First-principles data

As measured, Ca2CuO3 (Immm) has a volume of 12.56 Å³/atom (diffraction). At the r²SCAN+D3 level, Ca2CuO3 [Immm] shows a mean atomic volume of 12.2 Å^3/atom. At the AM05 level, silver tungstate [Pnn2] shows a mean atomic volume of 13.5 Å^3/atom. Measurements on TbB2 (P6/mmm) find a volume of 12.20 Å³/atom (diffraction). According to PBE, terbium diboride [P6/mmm] has a mean atomic volume of 12.3 Å^3/atom. As measured, Tc (P63/mmc) has a volume of 14.30 Å³/atom (diffraction). At the r2SCAN level, hcp technetium [P63/mmc] shows a mean atomic volume of 14.2 Å^3/atom. In experiments on AlBr3 (P21/c), the volume is 34.16 Å³/atom (293 K, diffraction). According to r2SCAN, aluminum bromide [P21/c] has a mean atomic volume of 35.5 Å^3/atom. According to HSEsol, K2PdSe10 [Pbam] has a mean atomic volume of 28.8 Å^3/atom. Measurements on BiBa6B3S12 (P21/c) find a volume of 25.68 Å³/atom (293 K, diffraction). At the HSE06+D3 level, BiBa6B3S12 [P21/c] shows a mean atomic volume of 24.3 Å^3/atom. When MgF2 (P42/mnm) is measured, the volume is 10.88 Å³/atom (diffraction). At the HSE06 level, rutile magnesium fluoride shows a mean atomic volume of 11.0 Å^3/atom.